1. germanium dioxide (GeO$_2$) (R32): DFT (PBE) volume 19.5 Å³/atom [expt.: GeO2 (P42/mnm): volume 9.20 Å³/atom (diffraction)]
2. BiSbSeTe$_2$ (Cm): PET-OMat-S+D3(BJ) (machine-learned potential) volume 31.1 Å³/atom